tetragonal Ba2Sr2P2O (100) surface in I4/mmm, tetragonal, film thickness 4.8 Å
functional: HSE
calculated lowest direct band-gap energy E_dir: 1.235 eV

V8Mo in I4/mmm, (100) surface, 4.5 Å film
functional: LDA
average DOS within approximately ±0.2 eV of the Fermi level: 0.980 states/eV per atom

orthorhombic ordered Hf1.5Ti0.5N in Amm2, orthorhombic, V_{Hf}^{×} (site 1 of 2), 24 atoms per supercell, pure elements as reference
functional: MS1
remark: doubtful: it includes the strain energy of another functional's geometry
E_form: 3.5 eV

orthorhombic In3As2P in Cmc2_1, orthorhombic
functional: GGA-PBEsol
calculated E_gap: 0.0 eV
measured: In3As2P (alloy, F-43m): band gap = 0.7 eV (0 K, transmission edge and photoluminescence)

monoclinic AlGa3Sb4O16 in C2, monoclinic
functional: SevenNet-l3i5 (machine-learned potential)
volume: 11 Å3/atom

wurtsalt ZnZrN2
functional: HSE
enthalpy of formation: -1.0 eV per atom

NaAsS2 in C2/c
functional: GGA-PBEsol
transverse acoustic velocity vT in polycrystalline form: 2.241 km/s
θD from the mean sound velocity: 265.8 K

tetragonal FeAu4 in I4/mmm, tetragonal
functional: PBEsol+DMFT
max. long-lived d moment (PM state): 2.739 μ_B
max. instantaneous d moment: 2.866 μ_B

tetragonal Ba2NiO4 (001) surface in I4/mmm, tetragonal, film thickness 12.9 Å
functional: LDA
workfunction: 3.3 eV

L12 TiRh3, Nb_{Ti}, 1 in every 8 substituted
functional: r²SCAN
average DOS within approximately ±0.4 eV of the Fermi level: 0.796 states/eV per atom

orthorhombic elemental phosphorus in Amm2, orthorhombic, V_{P}^{×} (site 3 of 4), 24-atom simulation cell
functional: r2SCAN+rVV10
total spin moment per cell: 1 μ_B
maximum local spin moment: 0.282 μ_B

Ag3Cu7 in Pmmm, (110) surface, 4.0 Å film
functional: r²SCAN
remark: doubtful
average DOS within approximately ±0.2 eV of the Fermi level: 0.264 states/eV per atom

rhombohedral SrLa3MgIn3 in R3m, rhombohedral
functional: HSE
remark: doubtful: it includes the strain energy of another functional's geometry
mixing enthalpy with respect to R-3m La4MgIn3 and R-3m Sr4MgIn3: 0.419 meV atom⁻¹

CsScS2 in P63/mmc, (11-20) surface, 9.6 Å film
functional: PET-OMAD-S (machine-learned potential)
surface energy: 0.5 J/m²

rhombohedral Ba2LaTaO6 in R-3, rhombohedral, Sc_{Ba}, 1 in every 8 substituted
functional: r²SCAN
total spin moment per cell: 1 μ_B
maximum local spin moment: 0.323 μ_B

Hf6PtSn in Pm-3, Fe substituting for Pt, 1 in 4
functional: GGA-PBEsol
average DOS within approximately ±0.4 eV of the Fermi level: 1.058 states/eV per atom
spin polarisation of the electronic states near the Fermi level: -7.94 %
maximum local spin moment: 1.747 μ_B